Calculated properties

We ran DFT-LDA on a sheet of WS2 and found that its average in-plane Young's modulus Y$_{2D}$ is 153.4 N/m.
When cubic barium zirconium tin oxide Ba$_{2}$ZrSnO$_{6}$ (space group Fm-3m, #225) is calculated with DFT (PBEsol) (remark: without LO-TO splitting), the highest optical phonon frequency at Γ is 772 1/cm.
When orthorhombic AsClI2Sb2 (space group Pmc21) is calculated with DFT-LDA, the volume per atom is 29.8 Å³/atom.
When trigonal hafnium zirconium tin selenide HfZrSnSe$_{6}$ (space group P3m1, #156) (+2% biaxial strain in the (0001) plane) is calculated with revPBE, the calculated band-gap energy is 0.27 eV.
We ran AM05 on hexagonal ordered Cd$_{0.5}$Zn$_{0.5}$Te (space group P6$_{3}$mc, #186) and found that its volume per atom is 31.9 Å³/atom.
When orthorhombic CaMnB$_{3}$O$_{7}$ (space group Cmme, #67) is calculated with PBE+U, the magnetic moment is 0.33 μ_B/atom.
We ran DFT (r2SCAN) on rhombohedral palladium hafnium oxide PdHfO$_{3}$ (space group R-3, #148) (remark: doubtful: it includes the strain energy of another functional's geometry) and found that its heat of formation is -2.06 eV per atom.
In experiments on CdF2 (Fm-3m), the band gap is 8.0 eV (approximate value). When orthorhombic cadmium fluoride CdF$_{2}$ (space group Pnnm, #58) is calculated with DFT (PBE), the calculated band-gap energy is 2.82 eV.
We ran DFT (PBEsol) on trigonal InBNP (space group P3m1, #156) (-1.6% biaxial strain in the (0001) plane) and found that its volume per atom is 13.3 Å³/atom.
Experimentally, unstrained KCoO2 (P4/nmm) has a volume of 14.36 Å³/atom (diffraction). We ran PET-OMat-S+D3(BJ) (machine-learned potential) on orthorhombic potassium cobalt oxide KCoO$_{2}$ (space group Cmme, #67) (+1% biaxial strain in the (001) plane) and found that its volume per atom is 14.6 Å³/atom.
We ran DFT (PBE) on TaIrO4 (space group Cmmm) and found that its lowest Γ-point phonon frequency excluding acoustic modes (imaginary reported as negative) is 38.03 1/cm.
We ran PET-OMat-S (machine-learned potential) on cubic cobalt manganese oxide Co$_{6}$MnO$_{8}$ (space group Fm-3m, #225) (remark: not the ground state) and found that its G$_{VRH}$ is 61.36 GPa, its aggregate Young's modulus Y (VRH) is 161.4 GPa, its C$_{11}$ is 223.8 GPa, its C$_{12}$ is 106.2 GPa, its C$_{44}$ is 63.13 GPa and its Poisson's ratio ν$_{H}$ in the Hill approximation is 0.315.
When tetragonal lead tin oxide PbSnO$_{2}$ (space group P4mm, #99) is calculated with DFT (PBE), the calculated smallest valence-to-conduction band gap at the same k-point is 1.861 eV.
We ran DFT-LDA on NbWTi2O8 (space group No. 71) (+4.5% uniaxial strain along [100]) and found that its volume per atom is 10.9 Å³/atom.
When rhombohedral tantalum niobium nitride Ta$_{2}$NbN$_{3}$ (space group R32, #155) is calculated with DFT (r2SCAN), the volume per atom is 10.8 Å³/atom.
When monoclinic titanium platinum sulfide TiPtS$_{4}$ (space group P2/m, #10) is calculated with PBE+D3(BJ) (remark: doubtful: the gap is so narrow that the bands may be inverted), the electron band mass is 0.38 m_0.